When ZrCl3 (C2/m) is measured, the volume is 40.84 Å³/atom (diffraction). We ran GGA-PBE on ZrCl₃ (zirconium trichloride) in P6₃/mcm, hexagonal and found that its average volume per atom is 34 Å³/atom.
We ran phonons alone in r2SCAN, at 300 K on NiSc in Pm3̄m, cubic and found that its r2SCAN electron mean free path at 300 K is 8.9 nm.